DFT results

Compound  Space group  Case  Theory  Result  experiment
monoclinic zinc tungsten oxide  -  -  r²SCAN  cell volume per atom 11.0 Å³ per atom  volume 11.03 Å³/atom (diffraction)
Ti4Mn3Fe  No. 123  +3% biaxial strain parallel to (100)  PBEsol  calculated band gap 0.00 eV  -